We ran PW91 on NiAs-type NiTe (-0.5% biaxial strain in the (0001) plane) and found that its volume is 18 Å³ per atom. Measurements on unstrained NiTe (P63/mmc) find a volume of 18.45 Å³/atom (diffraction).

We ran HSE06@PBE on LaBiAl2O6 (space group P42/mcm) (-3% biaxial strain in the (001) plane, other dimensions held) and found that its calculated smallest direct gap is 4.416 eV.

We ran AM05 on SnSi7 (space group Pm) (remark: without LO-TO splitting) and found that its highest zone-center phonon frequency is 496 cm⁻¹.

We ran GGA-PBEsol on TiGe2O6 (space group C2) (+2.25% biaxial strain in the (001) plane) and found that its lattice constant a is 9.719 Å, its lattice constant b is 5.089 Å, its lattice constant c is 5.725 Å, its density is 3.393 g/cm³, its mean distance to the nearest neighbour is 1.753 Å and its shortest distance from Ti to its first shell of neighbours is 1.801 Å.

When Cs6MnGe2O8 (space group P-1) is calculated with PBE+U, the net magnetic moment is 0.3 μB per atom.

We ran CHGNet 0.3.0+D3(BJ) (machine-learned potential) on cubic LaAlO3 (space group Pm-3m) (+3% uniaxial strain along [110], other dimensions held) and found that its energy relative to the unstrained cell is 9.597 meV/atom and its uniaxial stress, positive in tension is 9.403 GPa.

We ran GGA-PBE on Li2PdH4 (space group I4/mmm) (-1.5% biaxial strain in the (001) plane) and found that its energy relative to the unstrained cell is 1.509 meV/atom and its mean in-plane stress, positive in tension is -1.428 GPa.

We ran r²SCAN on K4RuIrO6 (space group C2) and found that its net magnetic moment is 0.3 μB per atom.

When Zn2NCl (space group P3m1) is calculated with PET-OMat-S (machine-learned potential) (remark: without LO-TO splitting), the highest zone-center phonon frequency is 589 cm⁻¹.

When Fe2PtNi2 (space group R-3m) is calculated with EAM (force field) (remark: without LO-TO splitting), the highest zone-center phonon frequency is 292 cm⁻¹.

We ran MACE-MPA-0 (machine-learned potential) on δ-ZrH2 (space group Fm-3m) (remark: doubtful: the cell is unstable against strain in DFT) and found that its shear modulus (Hill average) is 40.75 GPa, its Young's modulus (Hill average) is 112.5 GPa, its elastic constant C11 is 179.8 GPa, its elastic constant C12 is 145.2 GPa, its elastic constant C44 is 71.50 GPa and its Poisson's ratio (Hill average) is 0.380.

We ran GGA-PBE on ordered Hf0.5Zr0.25Ti0.25O2 (space group R3m) and found that its volume is 11 Å³ per atom.

When YFeO3 (space group Pm-3m) is calculated with GGA-PBEsol, the volume is 10 Å³ per atom. Experimentally, YFeO3 (Pnma) has a volume of 11.19 Å³/atom (diffraction).

We ran PBE+D3(BJ) on zinc-blende ZnS (space group F-43m) (+1.5% uniaxial strain along [111], other dimensions held) and found that its calculated band gap is 2.1 eV. When unstrained ZnS (sphalerite, F-43m) is measured, the band gap is 3.6 eV.

We ran vdW-DF on InAlO3 (space group Imma) and found that its volume is 11 Å³ per atom.

We ran PBEsol+D3 on Na4CaCS (space group P-6m2) (+4.5% shear strain between [11-20] and [0001]) (remark: doubtful) and found that its density of states within about 0.2 eV of the Fermi level is 0.123 states/eV per atom.

We ran GGA-PBE on NbW (space group Cmmm) (+0.75% uniaxial strain along [010]) and found that its lowest optical phonon at the zone centre (negative if imaginary) is 165.7 cm⁻¹.

When PbSiGe2 (space group P3m1) is calculated with GGA-PBE, the density of states within about 0.4 eV of the Fermi level is 0.172 states/eV per atom.

When GdCuPb (space group P63/mmc) is calculated with GGA-PBEsol (remark: doubtful), the density of states within about 0.2 eV of the Fermi level is 0.406 states/eV per atom and the spin polarisation near the Fermi level is -16.46 %.

We ran HSE on AgI (space group F-43m) (-3% biaxial strain in the (001) plane) and found that its calculated band gap is 2.5 eV. Experimentally, unstrained AgI (zincblende, F-43m) has a band gap of 2.8 eV.

We ran RPBE on Cs3CdCl5 (space group I4/mcm) (remark: doubtful) and found that its hole mass (harmonic mean over directions) is 2.683 m_e.

When Hf2ZrVO8 (space group Cmmm) (-1.2% biaxial strain in the (001) plane) is calculated with r²SCAN, the volume is 12 Å³ per atom.

When a 2D slab of MnCrO4 (on the lattice of FeCrO4) is calculated with GGA-PBEsol, the density of states within about 0.2 eV of the Fermi level is 0.445 states/eV per atom and the spin polarisation near the Fermi level is 99.99 %.

We ran r²SCAN on NbAl3 (space group Cmmm) and found that its lowest optical phonon at the zone centre (negative if imaginary) is 47.85 cm⁻¹.

We ran PET-OMat-S (machine-learned potential) on MnAs (space group Pnma) (-1% biaxial strain in the (001) plane) and found that its volume is 14 Å³ per atom.

When ordered Al0.5Ga0.5P0.75As0.25 (space group Pm) (-0.8% uniaxial strain along [100]) is calculated with HSE06@PBE, the calculated smallest direct gap is 2.111 eV.

We ran GGA-PBEsol on ordered Si0.5Ge0.5 (space group Cm) (+2.4% biaxial strain in the (001) plane) and found that its mean in-plane stress, positive in tension is 3.727 GPa.

When NiAl4 (space group R-3m) is calculated with LAK, the density of states within about 0.2 eV of the Fermi level is 0.363 states/eV per atom.

We ran PET-OMat-S (machine-learned potential) on VNbSi2 (space group R-3m) and found that its volume is 16 Å³ per atom.

When Pb2NbTiO6 (space group P4/mmm) is calculated with GGA-PBEsol (remark: doubtful: it includes the strain energy of another functional's geometry), the formation energy is -2.2 eV per atom.

When Hf3NbO8 (space group P-4m2) (+2% biaxial strain in the (001) plane) is calculated with GGA-PBE, the volume is 12 Å³ per atom.

We ran GGA-PBEsol on trigonal Te (space group P3121) (+1.5% biaxial strain in the (10-10) plane, other dimensions held) and found that its energy relative to the unstrained cell is 4.247 meV/atom and its mean in-plane stress, positive in tension is 1.287 GPa.